DD-r2SCANH run on HfCaN₂O₈ (P3̄), on the lattice of SrHfN2O8 finished: computed minimum vertical band gap = 7.234 eV
r2SCAN0 run on wurtzite-stannite Cu₂MgSiS₄, -1% biaxial strain in the (001) plane finished: computed minimum vertical band gap = 4.132 eV; vs observed: unstrained Cu2MgSiS4 (orthorhombic, Pmn21): band gap = 3.2 eV
rev-vdW-DF2 run on Bi7SbSe12 (Pm), on the lattice of Bi7SbS12 finished: computed minimum vertical band gap = 0.726 eV
HSE06 run on K2NiF4-type Ca₂GeO₄ (I4/mmm), -0.75% biaxial strain in the (001) plane finished: computed minimum vertical band gap = 5.719 eV, hole effective mass mh* harmonically averaged over directions = 1.239 m_0, strain energy Es = 1.246 meV per atom, mean in-plane normal stress in the tension-positive convention = -2.018 GPa
r²SCAN run on AgGe2P3 (Cc) (remark: doubtful: the gap is so narrow that the bands may be crossed or inverted) finished: computed minimum vertical band gap = 0.272 eV
PBEsol+SOC run on CsCuF₆ (cesium copper fluoride) (R3̄), +1% biaxial strain in the (10-10) plane finished: computed minimum vertical band gap = 0.943 eV
B3PW91 run on BaLuCuTe₃ (barium lutetium copper telluride) (Cmcm) finished: computed minimum vertical band gap = 1.976 eV, median of the energy distribution of optical transitions = 5.442 eV
HSE06 run on Na₂ThSb₂ (sodium thorium antimonide) (P3̄m1) finished: computed minimum vertical band gap = 1.609 eV, Voigt–Reuss–Hill shear modulus = 21.94 GPa, Hill-averaged Young's modulus = 55.08 GPa, C11 = 73.06 GPa, C12 = 24.24 GPa, C13 = 23.85 GPa
HSE06 run on ZnBaS₂O₈ (P3̄) finished: computed minimum vertical band gap = 7.600 eV, hole effective mass mh* harmonically averaged over directions = 1.885 m_0
WC run on Ir₂Cd₂RbKCl₁₂ (C2), +1% uniaxial strain along [100] finished: computed minimum vertical band gap = 2.156 eV
HSE06 run on SrCa₂MoN₄ (strontium calcium molybdenum nitride) (Pmn2₁) finished: computed minimum vertical band gap = 3.736 eV, median of the energy distribution of optical transitions = 7.290 eV
HSEsol run on δ-AlK₃F₆, -2% biaxial strain in the (001) plane finished: computed minimum vertical band gap = 8.621 eV
HSE06 run on Rb2TiWN4 (I-4), on the lattice of K2TiWN4 finished: computed minimum vertical band gap = 3.047 eV, C11 = 148.8 GPa, C12 = 48.14 GPa, C13 = 61.75 GPa, C33 = 99.70 GPa, C44 = -31.96 GPa
BEEF-vdW run on InSc2Al4N7 (R3m), +2% biaxial strain in the (0001) plane, other dimensions held finished: computed minimum vertical band gap = 1.655 eV
evGW0@r2SCAN run on CrAl (Fd-3m) finished: computed minimum vertical band gap = 1.159 eV
HISS run on C₆H₄ClBi₃ (P1̄) finished: computed minimum vertical band gap = 1.051 eV
PBEsol run on Rb4Te3Se (Pm) finished: computed minimum vertical band gap = 0.964 eV
HSEsol run on Mg₃Be₂Se₂Te₃ (R3m) finished: computed minimum vertical band gap = 2.177 eV
PBEsol run on Sr3Sb2O8 (R-3m) finished: computed minimum vertical band gap = 2.535 eV
PBEsol+D3(BJ)-ATM run on Bi₂LaO₄Cl (P4/mmm), -0.5% biaxial strain in the (001) plane finished: computed minimum vertical band gap = 1.509 eV; vs observed: unstrained Bi2LaO4Cl (P21/c): band gap = 2.79 eV (powder, optical absorption edge)
SCAN run on Al₂Ga₃P₄Sb (Imm2), +1.5% biaxial strain in the (001) plane finished: computed minimum vertical band gap = 1.000 eV
HLE16 run on GaZnSbS (R3m) finished: computed minimum vertical band gap = 0.856 eV
HSE06@PBE run on MgZnO₂ (magnesium zinc oxide) (Pmmn) finished: computed minimum vertical band gap = 4.769 eV; vs observed: MgZnO2 (alloy, P63mc): band gap = 4.5 eV (film)
PBEsol run on α-Li₃N, +1.2% biaxial strain in the (0001) plane finished: computed minimum vertical band gap = 1.270 eV